DFT results

Crystal, Space group, System, lab value, Functional, Remark, Result
monoclinic ordered In0.4Ga0.6Sb, C2, -, -, r²SCAN+SOC, -, lowest zone-centre optic mode frequency (negative when imaginary) 59.07 cm-1
tetragonal FeVSbO6, P42nm, -, -, PBE+U, -, volume 11 Å^3/atom
BaAuTeF, P4/nmm, -, -, LDA, -, direction-averaged hole mass mh (harmonic mean) 0.351 m_0
hexagonal TiIn, P-6m2, -, -, PBEsol, -, DOS within ~0.2 eV of EF 1.478 states/eV per atom; ⟨vF⟩ 2.502 10⁵ m/s; spin polarization ratio near the Fermi energy -12.10 %; max. atomic spin moment ms 0.159 μ_B
cubic Cr6CdGe, Pm-3, +0.8% biaxial strain in the (001) plane, -, PBEsol, -, calculated band gap 0.0 eV
wurtzite AlAs, P63mc, "+3% biaxial strain in the (0001) plane, other dimensions held", -, GFN1-xTB (tight binding), -, E(ε) − E(0) 17.77 meV/atom; ⟨σ∥⟩ (tension positive) 4.047 GPa
beta-PbF2, -, +1.2% biaxial strain in the (001) plane, -, vdW-DF, -, electron band mass 0.66 m_0
monoclinic ScGa2AlO6, Cm, -, -, LAK, -, electron band mass 0.37 m_0
Al4TeSeS2, Pm, -, -, LDA, -, direction-averaged hole mass mh (harmonic mean) 0.741 m_0; isotropic shear modulus μ (Hill approximation) 13.28 GPa; VRH Young's modulus 35.31 GPa; Voigt-Reuss-Hill Poisson ratio ν_VRH 0.329; polycrystalline P-wave velocity 4.074 km/s
orthorhombic ordered W0.5Mo0.5S2, Pmma, -, -, GFN1-xTB (tight binding), doubtful: it relaxed to a cell whose proportions differ from the given one's by over 8%, volume 17 Å^3/atom
monoclinic Cd5MgS6, Cm, -, -, r2SCAN, -, direction-averaged hole mass mh (harmonic mean) 0.420 m_0
tetragonal Ga4Al3As6P, I-4m2, -, -, r2SCAN, -, direction-averaged hole mass mh (harmonic mean) 0.219 m_0
tetragonal PbZnTe2, P-4m2, -, -, GW (G₀W₀@PBE), -, calculated band gap 0.7 eV
PtSb, F-43m, -, PtSb (P63/mmc): volume 20.20 Å³/atom (diffraction), PET-MAD-S 1.6 (machine-learned potential), -, volume 27 Å^3/atom
hexagonal TiO, P63/mmc, -, -, GFN1-xTB (tight binding), -, DOS within ~0.2 eV of EF 0.858 states/eV per atom; ⟨vF⟩ 0.830 10⁵ m/s; energy per atom referenced to the C2/m structure 206.7 meV/atom
WRe2S6, -, sheet, -, revPBE, -, calculated band gap 0.4 eV
orthorhombic RuCoPtSi6, Imm2, -, -, PBEsol, -, formation energy per atom -0.5 eV/atom
cubic Cs2AgYCl6, Fm-3m, -, -, PBE, -, calculated minimum direct energy gap 4.133 eV
hexagonal Nb4C3Si, P63/mmc, -3% uniaxial strain along [0001], -, PBEsol, doubtful, DOS within ~0.4 eV of EF 0.364 states/eV per atom; E(ε) − E(0) 8.219 meV/atom
rhombohedral ordered Mg0.5Zn0.5GeO3, R3, -, -, PBEsol, -, elastic stiffness coefficient c33 273.7 GPa; elastic stiffness coefficient c44 56.61 GPa; Voigt-Reuss-Hill Poisson ratio ν_VRH 0.303; polycrystalline P-wave velocity 7.187 km/s; isotropic aggregate VS 3.821 km/s; Debye temperature (elastic) 592.7 K
FeSi, P213, on the lattice of OsSi, "unstrained FeSi (P213): shear modulus 116.5 GPa (ultrasonic interferometry with synchrotron X-rays), Young's modulus 310 GPa, C11 316.7 GPa (single crystal, 300 K), C12 112.9 GPa (single crystal, 292.8 K, ultrasonic pulse-echo), C44 125.2 GPa (single crystal, 300 K)", PET-OMat-S (machine-learned potential), -, isotropic shear modulus μ (Hill approximation) 58.55 GPa; VRH Young's modulus 96.46 GPa; elastic stiffness coefficient c11 73.75 GPa; elastic stiffness coefficient c12 -1.21 GPa; elastic stiffness coefficient c44 78.96 GPa; Voigt-Reuss-Hill Poisson ratio ν_VRH -0.176
MgCd2SnO4, Amm2, +2% uniaxial strain along [010], -, r²SCAN+D3(BJ), -, unit-cell edge length a 3.698 Å; cell parameter along the b axis 7.031 Å; unit cell dimension c 9.203 Å; ρ 5.994 g/cm³; average nearest-neighbor distance 2.049 Å; minimum distance from Mg to its nearest neighbors 1.950 Å
TaMoS4, -, 2D sheet, -, PBEsol, -, work function Φ 6.0 eV
InCuO, Cmme, -, -, SevenNet-0 (machine-learned potential), -, formation energy per atom -0.5 eV/atom